Within OFR2, TaTe6Zr2 (C2/m) is found to have an electronic density of states near the Fermi level (within about 0.2 eV) of 0.465 states/eV per atom. CS2 (P42/mnm) (+2.25% biaxial strain in the (001) plane) was studied in r2SCAN+D3(BJ) (remark: without LO-TO splitting), where its top zone-centre optical mode equals 1546 1/cm. Measurements on unstrained CS2 (Cmce) find a highest zone-centre phonon of 1530 cm⁻¹ (ATR infrared). Within BLYP, Ba2AlTaO6 (Fm-3m) is found to have a m_h* (harmonic average over directions) of 1.182 m_e. Within HSE06, AlGaN2 (P3m1) (at 3 GPa) is found to have a calculated energy band gap of 4.34 eV. MgVSbO6 (Cm) was studied in AM05, where its calculated energy band gap equals 1.96 eV. Within r²SCAN, CoNi12Ga3 (P4/mmm) is found to have a volume of 11.0 Å³ per atom. Within WC, As2CoO6 (P-31m) is found to have a calculated energy band gap of 0.21 eV. NbSeTe3W (P3m1) (+2.25% shear strain between [1-100] and [11-20]) was studied in TM, where its calculated energy band gap equals 0.00 eV. Cd2LaNi (Cmcm) was studied in r2SCAN-L, where its electronic density of states near the Fermi level (within about 0.2 eV) equals 0.493 states/eV per atom. Within PBEsol, Co2FeSi (Pm-3m) is found to have a calculated density of 7.897 g/cm3, a ⟨d_NN⟩ of 2.361 Å and an a-axis lattice constant of 5.537 Å. Within r²SCAN, Bi3NbO7 (C2221) (+1.6% biaxial strain in the (010) plane) is found to have a m_h* (harmonic average over directions) of 1.469 m_e, a total energy per atom referenced to zero strain of 4.753 meV per atom and a mean in-plane stress σ_∥ (positive = tensile) of 3.361 GPa. FePd8Cu2 (C2/m) (-1% biaxial strain in the (001) plane) was studied in EAM (force field), where its total energy per atom referenced to zero strain equals 2.125 meV per atom and its mean in-plane stress σ_∥ (positive = tensile) equals -2.441 GPa. Within r2SCAN+D3(BJ), BGaN2 (P-6m2) is found to have a calculated smallest direct gap of 2.083 eV. Within PBEsol, Br2Cl4HfRb2 (C2/m) is found to have a calculated smallest direct gap of 3.563 eV. Within PBEsol, GaGeY (P63/mmc) is found to have a lowest optical phonon frequency at Γ (imaginary shown as negative) of -58.91 1/cm. BrCl4Cs2IPt (I4mm) was studied in r²SCAN, where its m_h* (harmonic average over directions) equals 1.251 m_e.